Q: What does SevenNet-0+D3(BJ) (machine-learned potential) give for AuAgBr$_{4}$ (space group C2/c)?
A: The E$_{form}$ is -0.43 eV per atom.

Task: estimate the MACE-MPA-0 (machine-learned potential) result for PbZr$_{2}$O$_{2}$ (space group I4/mmm).
Answer: mean atomic volume 16.2 Å3/atom

Q: What does r2SCAN meta-GGA give for LiNaSeO$_{4}$ (space group I$\bar{4}$)?
A: The E$_{form}$ is -1.50 eV per atom.

Q: What does HSE12s give for VMoS$_{2}$Se$_{2}$ (space group P3m1)?
A: The calculated electronic band gap is 0.00 eV.

Q: What does HSEsol give for ZnCo$_{3}$C (space group Pm$\bar{3}$m)?
A: The calculated electronic band gap is 0.00 eV.

Q: What does DFT (PBEsol) give for ZnAgHf$_{4}$N$_{2}$ (space group P$\bar{6}$m2)?
A: The average DOS within approximately ±0.2 eV of the Fermi level is 0.503 states/eV per atom, the VRH shear modulus G is 57.84 GPa, the Young's modulus (Voigt–Reuss–Hill average) is 154.4 GPa, the elastic tensor component C$_{11}$ is 279.0 GPa, the elastic tensor component C$_{12}$ is 94.72 GPa and the elastic tensor component C$_{13}$ is 101.6 GPa.

Task: estimate the MACE-MPA-0 (machine-learned potential) result for SrAuSi (space group P63/mmc).
Answer: mean atomic volume 24.8 Å3/atom

Q: What does DFT-LDA give for MgCu2SiS4 (space group Pmn21) (+1.5% biaxial strain in the (001) plane, other dimensions held)?
A: The calculated E$_{g}$^dir is 1.519 eV.
When unstrained MgCu2SiS4 (Pmn21) is measured, the optical gap is 3.2 eV (at an unstated temperature, by diffuse reflectance).

Task: estimate the DFT (PBEsol) result for Au$_{2}$AsPO$_{8}$ (space group C2) ([010] axis strained uniaxially by +1.2%).
Answer: mean atomic volume 15.2 Å3/atom

Q: What does DFT (PBEsol) give for AlIn$_{2}$BN$_{4}$ (space group I$\bar{4}$) ([110] axis strained uniaxially by +2%)?
A: The strain energy per atom is 3.287 meV/atom and the uniaxial stress σ (positive in tension) is 4.853 GPa.

Q: What does MVS give for GaAlAsSb (space group Pmc21)?
A: The hole effective mass m$_{h}$* harmonically averaged over directions is 0.275 m₀.

Task: estimate the HSE06 hybrid DFT result for GaAl$_{3}$In$_{2}$As$_{4}$P$_{2}$ (space group Cm) (at 2 GPa).
Answer: calculated electronic band gap 1.52 eV

Task: estimate the SevenNet-l3i5 (machine-learned potential) result for LuTeCl (space group P4/nmm) (with the lattice vectors of CeTeCl) (remark: without LO-TO splitting).
Answer: highest optical phonon frequency at Γ 208 cm^-1

Task: estimate the r2SCAN meta-GGA result for PbZrMgO$_{5}$ (space group P$\bar{1}$).
Answer: E$_{form}$ -2.43 eV per atom

Q: What does HSE06 hybrid DFT give for PbSi$_{4}$C$_{2}$Ge$_{3}$ (space group Imm2)?
A: The mean atomic volume is 18.0 Å3/atom.

Task: estimate the rev-vdW-DF2 result for FeMnBaP$_{2}$ (space group I$\bar{4}$m2) (remark: doubtful: the result may owe much to the strain of another method's geometry).
Answer: average DOS within approximately ±0.4 eV of the Fermi level 0.768 states/eV per atom and highest spin moment of any atom 2.834 Bohr magnetons